Calculated properties

In2GeTe4 (C2/m); DFT (LDA); average volume per atom 28.9 Å³/atom
wurtzite BP, uniaxial strain ∥ [11-20]: +2%; DFT (LDA); calculated direct band gap 2.514 eV [expt.: BP (F-43m): smallest direct gap = 4.25 eV (film, photo- and electroreflectance)]
La3Rb3S3Te2Se (Cm), in the K3La3S3Te2Se lattice; DFT-r2SCAN; static ε_r 11.4
TaCs3O2S2 (Imm2); EV93; ε_∞ (isotropic average) 2.816; static refractive index n(0) averaged over directions 1.678
ordered Ba0.5Ca0.5S (P63/mmc); DFT-r2SCAN; average volume per atom 27.6 Å³/atom
Zr2N2Te (P63/mmc), under biaxial strain of +2% in the (0001) plane, other dimensions fixed; DFT-HSE06; lowest zone-center optical phonon frequency (negative if imaginary) 64.63 cm^-1
In3N2P (I-4m2); HISS (remark: doubtful); calculated direct band gap 0.325 eV
NiRu5 (P-6m2); DFT (LDA); DOS near E_F (about ±0.2 eV) 0.969 states/eV per atom